Computed values

Crystal, Symmetry, System, Method, Remark, Result, experiment
half-Heusler TaCoSn, F-43m, "(110) surface, slab thickness = 10.4 Å", r2SCAN meta-GGA, -, surface energy per unit area 2.4 J/m^2, -
NaSr4B3N6, Im-3m, "neutral B antisite on the N site, 28-atom supercell, elemental reference states", r2SCAN meta-GGA, -, ΔEf 5.4 eV, -
orthorhombic perovskite calcium ruthenium trioxide, -, "(001) surface, slab thickness = 5.3 Å", r2SCAN meta-GGA, -, average nearest-neighbour interatomic distance 1.991 Å; slab thickness between the outermost nuclei 4.498 Å; shortest interatomic distance d_min 1.846 Å, -
YbAgBi intermetallic, P6_3mc, -, DFT (PBEsol), "doubtful: the average over energy may be far from the value at the Fermi level itself, and can even change the other way", N(E) within ~0.2 eV of EF 1.462 states/eV per atom, -
CsVSe2 (cesium vanadium selenide), C2/c, "(100) surface, slab thickness = 10.5 Å", r2SCAN meta-GGA, -, average nearest-neighbour interatomic distance 2.704 Å; slab thickness between the outermost nuclei 9.637 Å; shortest interatomic distance d_min 2.380 Å, -
rutile VO2, P42/mnm, "Lu substituting for V, 1 in 8", r2SCAN-L, -, N(E) within ~0.4 eV of EF 0.411 states/eV per atom; spin polarization ratio near the Fermi energy 95.11 %; total spin moment per cell 6 μ_B; largest single-site spin moment (m_max) 1.064 μ_B, -
UBC (uranium borocarbide), Cmcm, "(100) surface, slab thickness = 5.4 Å", r2SCAN+SOC, -, N(E) within ~0.2 eV of EF 1.432 states/eV per atom, -
Pd2Au2AgCu2 intermetallic, C2/m, "(001) surface, slab thickness = 5.9 Å", BEEF-vdW, -, surface energy per unit area 1.2 J/m^2, -
Ge3C, R-3m, -, DFT (PBEsol), -, Debye temperature (elastic) 399.8 K, -
SnPtS3Se, Cm, "neutral Sn antisite on the Pt site, 36-atom supercell, elemental reference states", vdW-DF-cx, doubtful: it includes the strain energy of another functional's geometry, ΔEf -0.2 eV, -
NiCuC4N4, -, "neutral C antisite on the N site in a sheet, 20-atom simulation cell", r2SCAN meta-GGA, -, total spin moment per cell 1 μ_B; largest single-site spin moment (m_max) 0.665 μ_B, -
ZnIn2S4, -, "neutral S vacancy (next to 3 Zn) in a sheet, 28-atom cell", DFT (PBEsol), -, height difference Δz between the highest and lowest atoms 9.598 Å; average outward displacement of the defect's nearest neighbors 0.577 Å; maximum host-atom displacement 0.640 Å, -
La5PdCu2, Fmmm, -, DFT (PBEsol), -, N(E) within ~0.4 eV of EF 1.256 states/eV per atom, -
Nb3S4, P63/m, "Re substituting for Nb, 1 in 12", HSE06 hybrid DFT, -, N(E) within ~0.4 eV of EF 0.132 states/eV per atom, -
ZrPtGa2 intermetallic, Pnma, "(001) surface, slab thickness = 19.7 Å", HSE12, -, computed VBM–CBM gap 0.0 eV, -
RuCo3CuAl3 intermetallic, P4mm, "neutral Al-site vacancy (next to 5 Al, 5 Co and 4 Ru), 32-atom supercell, elemental reference states", r2SCAN meta-GGA, -, ΔEf 3.9 eV, -
Na2GaI3 (sodium gallium iodide), C2/m, "substitutional Te on the I site (site 1 of 2), 1 of 15 replaced", r2SCAN meta-GGA, -, computed max. energy gap near EF 2.094 eV; computed electronic gap between occupied and empty levels 0.448 eV, -
monoclinic gallium(III) sulfide, -, -, mBEEF, -, computed max. energy gap near EF 2.465 eV; computed electronic gap between occupied and empty levels 2.465 eV, "band gap = 3.05 eV (monoclinic, single crystal, 300 K, thermoreflectance)"
In2Al2P3Sb, Cm, -, PET-MAD-S 1.6 (machine-learned potential), -, volume 25 Å³/atom, -
Ta2NbW3, Cmmm, "(010) surface, 6.8 Å film", HSE12, doubtful: it includes the strain energy of another functional's geometry, surface energy per unit area 3.3 J/m^2, -
CeS2 (cerium disulfide), Fm-3m, -, DFT (PBEsol), -, computed VBM–CBM gap 0.9 eV, -
Sc8SiAs3Te4, R-3m, -, r2SCAN+SOC, -, N(E) within ~0.4 eV of EF 0.402 states/eV per atom, -
In2Al4P5As, P3m1, "neutral As-on-P antisite (site 4 of 5), 48-atom cell, from the pure elements", DFT (PBEsol), -, ΔEf 0.2 eV, -
Ba2YMoO6, Fm-3m, "(110) surface, 5.9 Å film", HSE06 hybrid DFT, -, computed VBM–CBM gap 0.0 eV, -
Cu2InSi (copper indium silicide), P2_1/m, "(100) surface, slab thickness = 7.9 Å", r2SCAN meta-GGA, -, average nearest-neighbour interatomic distance 2.472 Å; slab thickness between the outermost nuclei 6.393 Å; shortest interatomic distance d_min 2.364 Å, -
Sc4TiN5, I4/mmm, "(110) surface, 6.6 Å film", HSE06 hybrid DFT, doubtful, vacuum work function 2.3 eV, -
In3GaTeS3, Pm, "substitutional Sn on the In site (next to 1 In and 3 S), with 16.7% tin", r2SCAN meta-GGA, -, cell parameter along the b axis 4.012 Å; c lattice constant 11.16 Å; volume change per atom -3.893 %, -
Ba2Sr2Zn intermetallic, I4/mmm, "(001) surface, slab thickness = 13.4 Å", HSE06 hybrid DFT, -, computed VBM–CBM gap 0.0 eV, -
TiNi5 intermetallic, F-43m, -, EAM (force field), -, Poisson's ratio (Voigt–Reuss–Hill average) 0.302; isotropic aggregate VP 5.268 km s⁻¹; shear sound speed (polycrystalline) 2.805 km s⁻¹; Debye temperature (elastic) 405.4 K, -
FeRhNi2, I4/mmm, "(100) surface, 5.3 Å film", HSE12s, -, N(E) within ~0.2 eV of EF 0.210 states/eV per atom; spin polarization ratio near the Fermi energy -3.20 %; largest single-site spin moment (m_max) 3.689 μ_B, -
Bi2AsS2, C2/m, -, DFT-LDA, doubtful: it includes the strain energy of another functional's geometry, E_form -0.3 eV atom⁻¹, -
La6NiSn2, Fm-3m, -, HSE06 hybrid DFT, -, N(E) within ~0.4 eV of EF 0.837 states/eV per atom, -